First-principles data

Compound, Space group, Functional, Result, observed
intermetallic Lu₅Sn₃, P6₃/mcm, PBE0, cell parameter a 8.753 angstrom; unit-cell edge length c 6.392 angstrom, -
Co2MnSn, Fm-3m, AM05, cell parameter a 5.893 angstrom, a = 6.003 Å (powder XRD)
HgCdSBr, Cmmm, DFT (PBE), cell parameter a 9.767 angstrom; unit-cell parameter b 17.629 angstrom; unit-cell edge length c 5.455 angstrom, -
rock-salt SnTe, Fm-3m, DFT (PBE), cell parameter a 6.409 angstrom, a = 6.32 Å (room-temperature powder XRD)
K3SmGa3B12S12I, P6322, revPBE, cell parameter a 13.205 angstrom; unit-cell edge length c 9.462 angstrom, "a = 12.921, c = 9.318 Å (293 K, diffraction)"
barium iron fluoride (BaFeF₄), Cmc2₁, DFT (PBE), cell parameter a 4.323 angstrom; unit-cell parameter b 15.161 angstrom; unit-cell edge length c 5.793 angstrom, "a = 4.24, b = 14.873, c = 5.834 Å (diffraction, on the paper's own axes)"
monoclinic NdPO₄, -, BLYP, cell parameter a 6.536 angstrom; unit-cell parameter b 7.115 angstrom; unit-cell edge length c 8.283 angstrom; unit-cell angle β 125.71 degrees, "b = 6.956 Å (powder X-ray diffraction, on the paper's own axes)"
half-Heusler TiNiSn, F4̄3m, vdW-DF-cx, cell parameter a 5.880 angstrom, "a = 5.93 Å (half-Heusler, powder)"
Pb₃(B₃O₇)(NO₃), Pnma, DFT (PBE), cell parameter a 10.685 angstrom; unit-cell parameter b 8.216 angstrom, "a = 10.348, b = 7.891, c = 11.212 Å (293 K, diffraction, on the paper's own axes)"
Ba3Tb2P4S16, Pbcn, MS2, cell parameter a 19.269 angstrom; unit-cell parameter b 10.362 angstrom; unit-cell edge length c 12.717 angstrom, "a = 19.113, b = 10.261, c = 12.616 Å (293 K, diffraction, on the paper's own axes)"
Rb3Nb2AsSe11, Cc, revPBE, cell parameter a 15.834 angstrom; unit-cell parameter b 14.478 angstrom; unit-cell edge length c 10.596 angstrom; unit-cell angle β 96.88 degrees, -
Na₂CdGe₂S₆, Cc, r2SCAN-L, cell parameter a 7.298 angstrom; unit-cell parameter b 12.667 angstrom; unit-cell edge length c 11.633 angstrom; unit-cell angle β 98.53 degrees, -
orthorhombic Ag₂SO₄, -, r2SCANh, cell parameter a 5.638 angstrom; unit-cell parameter b 10.806 angstrom; unit-cell edge length c 12.545 angstrom, "a = 5.796, b = 10.224, c = 12.667 Å (diffraction, on the paper's own axes)"
β-brass (CuZn), -, OFR2, cell parameter a 2.903 angstrom, a = 2.951 Å (CsCl type (B2))
filled skutterudite CeOs₄P₁₂, -, PBE0, cell parameter a 8.050 angstrom, a = 8.063 Å (X-ray diffraction)
LiEuPSe₄, Ama2, r2SCAN0, cell parameter a 9.835 angstrom; unit-cell parameter b 9.949 angstrom; unit-cell edge length c 7.534 angstrom, "a = 10.559, b = 10.415, c = 6.492 Å (crystal structure refinement, on the paper's own axes)"
intermetallic HfAu, P4/nmm, optB86b-vdW, cell parameter a 3.481 angstrom; unit-cell edge length c 6.311 angstrom, a = 3.46 Å (TiCu type (B11))
Rb₂In₂(Te₄O₁₀)(TeO₃)₂, P1̄, r2SCAN meta-GGA, cell parameter a 5.791 angstrom; unit-cell parameter b 7.651 angstrom; unit-cell edge length c 11.206 angstrom; α 79.32 degrees; unit-cell angle β 89.45 degrees; γ 71.09 degrees, -
B2 RuAl, -, MS2, cell parameter a 2.979 angstrom, a = 2.992 Å (diffraction)
CuP2, P21/c, r2SCAN+D3, cell parameter a 5.738 angstrom; unit-cell parameter b 4.758 angstrom; unit-cell edge length c 7.453 angstrom; unit-cell angle β 112.69 degrees, "a = 5.8, b = 4.806, c = 7.526 Å (X-ray diffraction, on the paper's own axes)"
barium mercury sulfide (BaHgS₂), Pmc2₁, HSEsol, cell parameter a 4.192 angstrom; unit-cell parameter b 14.268 angstrom; unit-cell edge length c 7.294 angstrom, "a = 4.217, b = 14.409, c = 7.335 Å (296 K, diffraction, on the paper's own axes)"
NbS₂Cl₂, C2/m, optB88-vdW, cell parameter a 6.284 angstrom; unit-cell parameter b 11.178 angstrom; unit-cell edge length c 6.682 angstrom; unit-cell angle β 111.12 degrees, "a = 6.278, b = 11.091, c = 6.693 Å (crystal structure determination, on the paper's own axes)"
K2NiF4-type Sr₂RuO₄, -, DFT (PBE), cell parameter a 3.878 angstrom; unit-cell edge length c 12.890 angstrom, "a = 3.875, c = 12.728 Å (K2NiF4 type)"
wolframite-type MgMoO4, P2/c, HSE06 hybrid DFT, cell parameter a 4.691 angstrom; unit-cell parameter b 5.700 angstrom; unit-cell edge length c 4.871 angstrom; unit-cell angle β 90.15 degrees, -